## GaScCu2O4 (P-3m1, #164)
PBE results
bulk modulus K: 138 GPa

## Cd3S2Se (P3m1), at 3 GPa
PBEsol results
bulk modulus K: 72 GPa

## MoHfO4 (P21/c, #14)
SevenNet-0 (machine-learned potential) results
bulk modulus K: 179 GPa

## PtIrW6 (P4/mmm, #123)
MACE-MPA-0 (machine-learned potential) results
bulk modulus K: 286 GPa

## GaSc3YN5 (R3m, #160)
PBE results
bulk modulus K: 187 GPa

## Ca3SiTe (P-6m2, #187)
PET-OMat-S (machine-learned potential) results
bulk modulus K: 35 GPa

## chalcopyrite LiInSe2 (I-42d)
PET-OMat-S (machine-learned potential) results
bulk modulus K: 31 GPa

## LuScO3 (C2/m)
MACE-MPA-0 (machine-learned potential) results
bulk modulus K: 141 GPa

## bismuth vanadate (Cmmm, #65)
MACE-MPA-0 (machine-learned potential) results
remark: doubtful: it relaxed to a cell whose proportions differ from the given one's by over 8%
bulk modulus K: 164 GPa
experiment: BiVO4 (C2/c): bulk modulus 150 GPa

## lithium indium oxide (P41212, #92)
SevenNet-0+D3(BJ) (machine-learned potential) results
bulk modulus K: 67 GPa

## simple cubic silicon
vdW-DF-cx results
bulk modulus K: 96 GPa
experiment: Si (Fd-3m): bulk modulus 98.8 GPa (isothermal)

## titanium monoxide (Fm-3m, #225)
r²SCAN results
bulk modulus K: 245 GPa

## ordered Mo0.5W0.5Te2 (P-6m2, #187)
rVV10 results
bulk modulus K: 40 GPa

## ordered W0.5Mo0.5S3 (P4/mmm, #123)
PET-MAD-S 1.6 (machine-learned potential) results
bulk modulus K: 111 GPa

## In2Cu2Se3S (C2, #5)
SevenNet-l3i5+D3(BJ) (machine-learned potential) results
bulk modulus K: 65 GPa

## ordered HgS0.5Se0.5 (P3m1, #156)
PET-OMat-S (machine-learned potential) results
bulk modulus K: 45 GPa

## Al12MoNbTi2 (P4/mmm, #123)
PET-OMat-S (machine-learned potential) results
bulk modulus K: 114 GPa

## NaLaAu4O8 (I-4)
MACE-MPA-0+D3(BJ) (machine-learned potential) results
bulk modulus K: 82 GPa

## wurtzite boron phosphide (P63mc, #186)
WC results
bulk modulus K: 170 GPa
experiment: BP (zinc blende, F-43m): bulk modulus 173 GPa (elastic measurements)

## fcc iridium (Fm-3m, #225)
r²SCAN results
bulk modulus K: 380 GPa
experiment: bulk modulus 358 GPa (298 K)

## RhCo2 (P-3m1, #164)
PET-OMat-S (machine-learned potential) results
bulk modulus K: 189 GPa

## Zr2SrBaO6 (P4/mmm, #123)
PET-OMAD-S (machine-learned potential) results
bulk modulus K: 155 GPa

## FePtPd (P3m1)
EAM (force field) results
remark: not the ground state
bulk modulus K: 212 GPa

## GeSn4C (P3m1, #156)
PET-OMAD-S (machine-learned potential) results
bulk modulus K: 54 GPa

## ordered Ta0.5Nb0.5C (P-6m2, #187)
SevenNet-0 (machine-learned potential) results
bulk modulus K: 239 GPa

## ScCu2AlO4 (P-3m1)
PBE results
bulk modulus K: 147 GPa

## Zn5MgO6 (P3m1, #156)
MACE-MPA-0 (machine-learned potential) results
bulk modulus K: 129 GPa

## ordered Hf0.5Ti0.5C (P4/mmm, #123)
r²SCAN results
bulk modulus K: 252 GPa

## Cr2WMoN4 (P3m1), P3m1 order with 14% unlike pairs
MACE-MPA-0 (machine-learned potential) results
bulk modulus K: 374 GPa

## SnPtAlLi (F-43m, #216), in the LiMgPtSn lattice
PBEsol results
bulk modulus K: 93 GPa

## alpha-Ti3Au (Pm-3m)
EAM (force field) results
bulk modulus K: 107 GPa

## Na2K2OI2 (I4/mmm, #139)
PBEsol results
bulk modulus K: 18 GPa